DFT results

CoPt2Ni [P3m1], -1.5% biaxial strain in the (0001) plane / PET-OMat-S (machine-learned potential) / volume: 13.4 Å^3/atom
Ta2Cl [C2/m] / PW91 / computed energy gap: 0.00 eV
Na14MnCoO9 [P3] / PBE+U / maximum site-projected spin moment: 4.510 Bohr magnetons
ScInAlN3 [P3m1], [1-100]–[0001] shear strain: +1.8% / AM05 / electron effective mass m*: 0.46 m0
fcc Pt / r2SCAN / average DOS within approximately ±0.2 eV of the Fermi level: 1.774 states/eV per atom / ⟨vF⟩: 4.274 10⁵ m/s
RbKDy2S4 [C2/m], under biaxial strain of -1% in the (001) plane / SevenNet-0 (machine-learned potential) / volume: 26.7 Å^3/atom
BeSc2P2Se [P-6m2] / PBE / formation energy per atom: -0.91 eV atom⁻¹
CrNiBr6, sheet / PBE / work function: 6.18 eV
LaAgPbSb [P4/nmm], +4.5% (110) biaxial strain, out-of-plane dimension fixed / PBE / average nearest-neighbor distance: 3.172 Å / shortest bond length from Ag to its first coordination sphere: 2.971 Å / longest center-to-vertex distance in the Ag coordination polyhedron: 3.647 Å
BaSrHfNbO6 [Pmmm] / MACE-MPA-0 (machine-learned potential) (remark: without LO-TO splitting) / highest Γ-point phonon frequency: 669 cm-1
rhombohedral Sb [R-3m], at p = 2 GPa / MACE-MPA-0 (machine-learned potential) / volume: 30.7 Å^3/atom; vs expt.: Sb (R-3m) at ambient pressure: volume 29.99 Å³/atom (78 K, diffraction)
Pb2HgCl6 [I4/mmm] / PBEsol / orientationally averaged effective hole mass (harmonic average): 0.535 m0
WMoO4 [P-6m2] / HSE06@PBE / computed energy gap: 1.23 eV
Ag2BeSiO4 [Pc] / r2SCAN / computed minimum direct energy gap: 1.646 eV
BaSrZr2O6 [P4/mmm] / PBEsol / lattice constant a: 5.887 Å / unit-cell edge length c: 4.161 Å / calculated density: 5.797 g/cm3 / average nearest-neighbor distance: 2.252 Å / shortest bond length from Zr to its first coordination sphere: 2.080 Å / longest center-to-vertex distance in the Zr coordination polyhedron: 2.082 Å
MoN [P6_3mc], starting prototype: wurtzite / LDA / average DOS within approximately ±0.2 eV of the Fermi level: 0.627 states/eV per atom / ⟨vF⟩: 3.376 10⁵ m/s
K2AgTaS4 [Fddd] / PBE / computed minimum direct energy gap: 2.484 eV
ZrSn3O8 [P2] / LDA+U / orientationally averaged effective hole mass (harmonic average): 2.774 m0
MoTiCN [Pm] / MACE-MPA-0 (machine-learned potential) / VRH shear modulus G: 120.4 GPa / polycrystalline Young's modulus (Hill): 309.6 GPa / max. Γ phonon freq. (computed cell): 562.3 cm-1 / Poisson's ratio from the Hill-averaged bulk and shear moduli: 0.285 / aggregate compressional wave velocity VP: 7.519 km/s / polycrystalline transverse sound velocity: 4.120 km/s
zincblende GaAs, [110]–[001] shear strain: +2.25% / MACE-MPA-0 (machine-learned potential) / lowest optical phonon frequency at Γ (imaginary shown as negative): 245.8 cm-1
Ga4SeS3 [P3m1] / PET-OMat-S+D3(BJ) (machine-learned potential) / lowest optical phonon frequency at Γ (imaginary shown as negative): 21.85 cm-1
WAl3 [I4/mmm] / PET-MAD-S 1.6 (machine-learned potential) / formation energy per atom: -0.21 eV atom⁻¹
GaBNP [R3m] / SevenNet-l3i5+D3(BJ) (machine-learned potential) / formation energy per atom: -0.44 eV atom⁻¹
In3Ga5As8 [P3m1] / PBE / formation energy per atom: -0.27 eV atom⁻¹
rocksalt LaTe, +1.5% (110) biaxial strain, out-of-plane dimension fixed / WC / average DOS within approximately ±0.2 eV of the Fermi level: 0.696 states/eV per atom / ⟨vF⟩: 6.574 10⁵ m/s / energy difference ΔE with respect to the unstrained lattice: 6.777 meV atom⁻¹ / mean in-plane normal stress in the tension-positive convention: 1.976 GPa
Sc2Te3, 2D sheet, uniaxial ε = +2% along the shortest lattice translation / PET-MAD-S 1.6 (machine-learned potential) (remark: without LO-TO splitting) / highest Γ-point phonon frequency: 246 cm-1
Ru4Ni4Ge3Si5 [Pm] / PBEsol / volume: 13.0 Å^3/atom
KAgWCl6 [F-43m] / PBEsol / computed energy gap: 0.00 eV
LuInAl2O6 [Cm] / MACE-MPA-0+D3(BJ) (machine-learned potential) / B0: 148 GPa
wurtzite GaP [P63mc], -1.6% uniaxial strain along [0001] / r2SCAN / volume: 20.3 Å^3/atom; vs expt.: unstrained GaP (F-43m): volume 20.24 Å³/atom (diffraction)
antifluorite Mg2Ge / HSE06@PBE / computed minimum direct energy gap: 1.709 eV; vs expt.: smallest direct gap 1.64 eV (antifluorite, E0 transition at k = 0, tentative assignment, electroreflectance)
rutile NbO2 / PBE / volume: 12.0 Å^3/atom; vs expt.: NbO2 (I41/a): volume 11.68 Å³/atom (diffraction)